r2SCAN predicts that antiperovskite Ba3SnO in Pm-3m has a volume of 33 Å³ per atom. When it is measured, the volume is 32.34 Å³/atom (diffraction).
rev-vdW-DF2 gives VSTe in R-3m a formation energy per atom of -0.7 eV per atom.
LDA gives SrYMg4Pd2 in Amm2 (remark: doubtful: it includes the strain energy of another functional's geometry) a formation energy per atom of -0.5 eV per atom.
PET-MAD-S 1.6 (machine-learned potential) gives ordered Mg0.5Zn0.5LaGe in Immm (lattice parameters set to MgZnLa2Sn2 values) a bulk modulus K of 33 GPa.
r2SCAN predicts that LaAu4Al3 in P4/mmm (lattice parameters set to LaAu4Ga3 values) has a C44 of 23.24 GPa, a Poisson's ratio (Voigt–Reuss–Hill average) of 0.378, a speed of sound (longitudinal, polycrystalline) of 3.607 km s⁻¹, a v_t (polycrystal) of 1.599 km s⁻¹ and a θ_D from the mean sound velocity of 197.6 K.
r2SCAN-L gives Pb3Si13 in R3m a near-Fermi-level density of states (DOS, window half-width ≈ 0.4 eV) of 0.133 states/eV per atom.
HSE06+D3 predicts that W3S2Se4 in P3m1 has a length of lattice vector a of 3.223 Å, a unit-cell edge length c of 19.98 Å, a mass density of 8.607 g/cm^3, an average nearest-neighbor distance of 2.474 Å, a shortest center-to-vertex distance in the W coordination polyhedron of 2.409 Å and a longest W–neighbour distance in the first coordination sphere of 2.507 Å.
r2SCAN predicts that W6Os7 in R-3m has a formation energy per atom of 0.2 eV per atom.
HISS gives Ta5WCo4 in P4/mmm (remark: doubtful: a missing or small moment may come from starting with too little spin, or none) a volume of 15 Å³ per atom.
PBEsol predicts that Co2PtAl3 in P4/mmm (remark: without LO-TO splitting) has a highest phonon wavenumber at q = 0 (without LO–TO splitting) of 385 cm⁻¹.
PBEsol gives ZnPbHg6Te8 in Pm an average of the 4 shortest interatomic distances from the Te site of 2.839 Å.
mTASK predicts that C2N2Se in Cmce has a reciprocal of the direction-averaged inverse hole effective mass of 1.903 m_0.